Simulation summary

Compound  Symmetry  System  Theory  Remark  Result  measured
Ti8In2C3N3  P-3m1  Al substituting for In, 25% Al  v2-sregTM  -  density of states within about 0.4 eV of the Fermi level 0.339 states/eV per atom  -
BaC2  C2/c  Y substituting for Ba, 1 in 8  HSE  doubtful: the cell isn't fully relaxed  substitution energy -0.23 eV  -
Ca₂Cu₃Ga  P6₃/mmc  -  HISS  -  calculated band gap 0.00 eV  -
V3PtN  C2/m  -  r²SCAN  -  volume 11.9 Å³/atom  -
TlCuMnSe₂  I-4m2  Al_Mn, substitution level 1/5  LDA  not the ground state  net spin moment of the cell 19 μB; largest spin moment on one atom 4.067 μB  -
ScRu2P2  I4/mmm  -  PET-OMat-S (machine-learned potential)  -  volume 14.9 Å³/atom  -
hexagonal zirconium monoxide  -  Ag_Zr (6-fold site), substitution level 1/18  r²SCAN  -  substitution energy 4.92 eV  -
Mn2FeSi  I4/mmm  -  PBEsol+DMFT  -  largest lasting moment of a d shell in the paramagnet 2.948 μB; largest instantaneous moment of a d shell 3.244 μB  -
Hf₂RuGe₂  P4/mbm  -  HSE  doubtful: it includes the strain energy of another functional's geometry  formation energy -0.81 eV/atom  -
Fe₂AlSi(110)  P4/mmm  7.9 Å slab  r²SCAN  -  mean distance to the nearest neighbour 2.363 Å; distance between the film's outermost nuclei 6.147 Å; shortest distance between two atoms 2.318 Å  -
PuNiC₂(010)  Amm2  9.0 Å slab  rVV10  -  magnetic moment 1.33 μB/atom  -
Mg13Co  C2/m  neutral Mg vacancy (site 2 of 5), 28-atom cell  r2SCAN+rVV10  -  density of states within about 0.4 eV of the Fermi level 0.416 states/eV per atom  -
In6P2As3Sb  C2  neutral Sb-on-P antisite (site 1 of 2), 36-atom cell, from the pure elements  r2SCAN+SOC  doubtful: it includes the strain energy of another functional's geometry  formation energy 0.40 eV  -
CoCu₂Pd₆  Immm  -  EAM (force field)  -  transverse speed of sound in a polycrystal 2.163 km/s; elastic Debye temperature 302.4 K  -
IrPt  I41/amd  (001) surface, 3.9 Å film  r²SCAN  -  surface energy 2.54 J/m2  -
platinum digermanide  P2₁/c  -  PET-OMat-S (machine-learned potential)  -  volume 18.9 Å³/atom  PtGe2 (Pnnm): volume 17.39 Å³/atom (diffraction)